PBEsol+U run on Cr₂I₂ClBr₃, 2D slab, biaxially strained in plane by -0.5% finished: net moment = 0.75 μB/atom
DFT (PBEsol) run on Fe₄TeSO₁₂ [Cmmm] finished: net moment = 0.47 μB/atom
DFT-LDA run on RuIr [Pm-3m], on the lattice of RuAl finished: net moment = 0.00 μB/atom
DFT (PBEsol) run on Gd₂TiAlO₆ [P4/mmm] finished: net moment = 1.30 μB/atom
DFT (PBEsol) run on SrRuO3 [I4/mcm] finished: net moment = 0.35 μB/atom; vs lab value: SrRuO3 (orthorhombic perovskite, Pnma): saturation moment per atom 0.32 μB (single crystal, magnetization)
r2SCAN meta-GGA run on Rb2Na3FeO4 [Ibam] finished: net moment = 0.00 μB/atom
rVV10 run on GeCr₂SiTe₆ [R3], shear strain of +0.75% between the [11̄00] and [112̄0] directions finished: net moment = 0.60 μB/atom
DFT (PBE) run on La₂ScFeO₆ [P6̄m2] (remark: not the ground state) finished: net moment = 0.43 μB/atom
r2SCAN meta-GGA run on ScTiAl2O6 [I-42m], at 5 GPa finished: net moment = 0.10 μB/atom
DFT (PBE) run on CoFe₃B₄ [Pm], -3.6% (010) biaxial strain finished: net moment = 0.38 μB/atom
DFT (PBEsol) run on ilmenite (TiFeO₃), -1% axial strain in the [0001] direction finished: net moment = 0.80 μB/atom
DFT (PBE) run on CrNiAl [Amm2] finished: net moment = 0.03 μB/atom
r2SCAN meta-GGA run on Li2MnNb2O7 [I4/mmm] finished: net moment = 0.00 μB/atom
DFT (PBEsol) run on Fe₅Pd₄Pt [P4/mmm] finished: net moment = 1.63 μB/atom
PBE+D3(BJ) run on VSSe [P6̄m2], -2% (0001) biaxial strain finished: net moment = 0.24 μB/atom
DFT (PBEsol) run on CdMnTe₂ [Cm], +1.2% axial strain in the [010] direction finished: net moment = 0.00 μB/atom